{"compound": "aluminum nitride (AlN)", "space_group": "Fm-3m, #225", "system": "+2.4% biaxial strain in the (001) plane", "method": "PBEsol", "remark": "without LO-TO splitting", "highest optical phonon frequency at Γ [cm-1]": 546, "measured": "AlN (F-43m): highest zone-centre phonon 646 cm⁻¹ (film, infrared spectroscopic ellipsometry)"}
{"compound": "Mg2PtCu", "space_group": "Fm-3m", "method": "PBEsol", "remark": "without LO-TO splitting", "highest optical phonon frequency at Γ [cm-1]": 305}
{"compound": "ordered HgS0.5Te0.5", "space_group": "P3m1, #156", "method": "PET-MAD-S 1.6 (machine-learned potential)", "remark": "without LO-TO splitting", "highest optical phonon frequency at Γ [cm-1]": 267}
{"compound": "Cd3 Mg1 S3 Se1", "space_group": "P3m1, #156", "system": "at 4 GPa", "method": "r2SCAN", "remark": "without LO-TO splitting", "highest optical phonon frequency at Γ [cm-1]": 347}
{"compound": "Ga3Al2N4Sb", "space_group": "R3m", "method": "r2SCAN", "remark": "without LO-TO splitting", "highest optical phonon frequency at Γ [cm-1]": 797}
{"compound": "CaCdSn3O8", "space_group": "Cm", "system": "on the lattice of SrCaSn3O8", "method": "r2SCAN", "remark": "without LO-TO splitting", "highest optical phonon frequency at Γ [cm-1]": 602}
{"compound": "Cl2 F2 La2 Se1", "space_group": "R-3m, #166", "system": "+2.4% uniaxial strain along [1-100], other dimensions held", "method": "rVV10", "remark": "without LO-TO splitting", "highest optical phonon frequency at Γ [cm-1]": 298}
{"compound": "C1 Ge2 Si7", "space_group": "R3m, #160", "method": "PBEsol", "remark": "without LO-TO splitting", "highest optical phonon frequency at Γ [cm-1]": 626}